Crystal & Space group & Case & Functional & Remark & Result & observed \\
\hline
Hf$_2$TiSe$_4$Te$_2$ & - & point defect V$_{Te}^{×}$ (next to 1 Hf and 2 Ti) in a sheet, 27-atom cell, μ$_i$ = μ$_i$(pure element) & optB88-vdW & doubtful: it includes the strain energy of another functional's geometry & E$_f$ 1.71 eV & - \\
CaHfBr$_6$ (calcium hafnium bromide) & Pmma, No. 51 & - & rVV10 & - & effective mass of electrons 0.83 m_e & - \\
Pd7InGe2 & Fmmm & As substituting for Ge, 1 in 6 & MVS & - & density of states within about 0.4 eV of the Fermi energy 0.323 states/eV per atom & - \\
BaB$_2$VO$_6$ & R$\bar{3}$, No. 148 & point defect Al$_{B}$, substituted fraction x = 1/8 & DFT-r2SCAN & - & total spin moment per cell 4 μB; maximum site-projected spin moment 0.963 μB & - \\
delafossite AgAlO$_2$ & R$\bar{3}$m, No. 166 & (10$\bar{1}$0)-oriented surface, film thickness 5.0 Å & r2SCAN+rVV10 & - & workfunction 4.97 eV & - \\
BaGaSnH (barium gallium tin hydride) & P3m1, No. 156 & point defect Bi$_{Sn}$, substituted fraction x = 1/9 & DFT-r2SCAN & - & calculated width of the largest electronic gap close to E$_F$ 0.267 eV; calculated occupied-unoccupied gap 0.000 eV & - \\
Sc$_5$Bi$_3$SbTe & Cm, No. 8 & - & DFT-PBEsol & - & volume 25.4 Å³ per atom & - \\
AgInTe$_2$ (silver indium telluride) & Pna2$_1$, No. 33 & (010)-oriented surface, film thickness 4.5 Å & DFT-HSE06 & - & calculated minimum direct energy gap 2.513 eV & bulk AgInTe2 (I-42d): smallest direct gap 1.12 eV (300 K, absorption) \\
Ag2MoO4 & Fd-3m & - & DFT-PBEsol & - & formation energy per atom -1.16 eV per atom & formation enthalpy -1.241 eV/atom (powder, 298.15 K, solution calorimetry) \\
ScOF & Pnma & N substituting for O, 1 in 16 & DFT-PBEsol & - & calculated width of the largest electronic gap close to E$_F$ 3.430 eV; calculated occupied-unoccupied gap 0.643 eV & - \\
LiUFe$_4$P$_4$ (lithium uranium iron phosphide) & Cmmm, No. 65 & - & DFT-r2SCAN & - & volume 12.9 Å³ per atom & - \\
Ti4FeRh & P4/mmm & (101) surface, 8.6 Å film & DFT-r2SCAN & - & calculated band-gap energy 0.00 eV & - \\
Ca$_2$SnO$_4$ (calcium tin oxide) & Pbam, No. 55 & point defect P$_{Sn}$, substituted fraction x = 1/4 & DFT (LDA) & doubtful: it includes the strain energy of another functional's geometry & substitution energy E$_{sub}$ 0.76 eV & - \\
CaTiF$_6$ (calcium titanium fluoride) & Fm$\bar{3}$m, No. 225 & (001)-oriented surface, film thickness 16.5 Å & optB86b-vdW & - & ionisation energy 9.49 eV & - \\
ordered Sn$_{0.4}$Si$_{0.1}$Ge$_{0.5}$ & Cm, No. 8 & point defect Bi$_{Sn}$ (site 2 of 4), substituted fraction x = 1/12 & SOGGA & - & density of states within about 0.4 eV of the Fermi energy 0.184 states/eV per atom & - \\
ordered SnMoS$_{2.5}$Se$_{1.5}$ & Cm, No. 8 & - & r2SCAN+D3(BJ) & - & formation energy per atom -0.51 eV per atom & - \\
MnNiCu$_2$ intermetallic & I4/mmm, No. 139 & - & DFT-PBEsol & - & calculated band-gap energy 0.00 eV & - \\
HfZrMoZn intermetallic & F$\bar{4}$3m, No. 216 & point defect H$_{i}^{×}$, 32-atom cell, μ$_i$ = μ$_i$(pure element) & DFT-r2SCAN & - & E$_f$ -0.33 eV & - \\
MoReS$_4$ (molybdenum rhenium sulfide) & Pm, No. 6 & atomically thin sheet, 1 monolayer & HSE06+D3(BJ) & - & ionisation energy 5.21 eV & - \\
MgHfN$_2$ (magnesium hafnium nitride) & Fdd2, No. 43 & - & r2SCANh & - & calculated band-gap energy 3.61 eV & - \\
TiRh$_2$Al$_3$ intermetallic & P4/mmm, No. 123 & (110)-oriented surface, film thickness 4.2 Å & r2SCAN+SOC & - & workfunction 4.53 eV & - \\
Mg$_4$In$_3$ intermetallic & P6$_3$/m, No. 176 & (0001)-oriented surface, film thickness 7.9 Å & DFT-r2SCAN & doubtful & density of states within about 0.2 eV of the Fermi energy 0.348 states/eV per atom & - \\
VSn & - & (10-11) film, about 8 Å thick, with Pb for the outermost Sn & DFT-r2SCAN & doubtful & workfunction 4.48 eV & - \\
CaGa4O7 & C2/c & P substituting for O (site 1 of 4), 1 in 14 & DFT-r2SCAN & - & substitution energy E$_{sub}$ 5.70 eV & - \\
Ti$_3$Ir$_2$NiGa$_2$Si & Amm2, No. 38 & - & DFT-r2SCAN & - & Debye temperature from elastic constants 432.0 K & - \\
ordered InTe$_{0.375}$Se$_{0.5}$S$_{0.125}$ & P3m1, No. 156 & point defect P$_{Se}$ (site 3 of 4), substituted fraction x = 1/12 & HSE06+D3(BJ) & - & calculated occupied-unoccupied gap 0.000 eV; maximum site-projected spin moment 0.204 μB & - \\
chalcopyrite ZnGeN$_2$ & - & (110)-oriented surface, film thickness 4.8 Å & SOGGA & doubtful: it includes the strain energy of another functional's geometry & surface energy γ 1.93 J/m² & - \\
Pd$_2$Bi intermetallic & Cmc2$_1$, No. 36 & (110)-oriented surface, film thickness 10.1 Å & PET-MAD-S 1.6 (machine-learned potential) & - & surface energy γ 0.53 J/m² & - \\
CaO4Cl2 & Ccce & sheet, 1 layer & GW (G0W0 from r2SCAN) & doubtful & calculated band-gap energy 6.70 eV & - \\
CaTiNbIr$_2$ intermetallic & I$\bar{4}$m2, No. 119 & - & HSE12s & - & density of states within about 0.4 eV of the Fermi energy 0.518 states/eV per atom & - \\
Ni$_3$Al intermetallic & Pmmn, No. 59 & (001)-oriented surface, film thickness 8.6 Å & DFT-HSE06 & doubtful: it includes the strain energy of another functional's geometry & surface energy γ 2.03 J/m² & - \\
CsYIn2Cl6 & R3 & Zn substituting for In (site 2 of 2), 1 in 6 & DFT-PBEsol & - & calculated width of the largest electronic gap close to E$_F$ 1.132 eV; calculated occupied-unoccupied gap 0.184 eV & - \\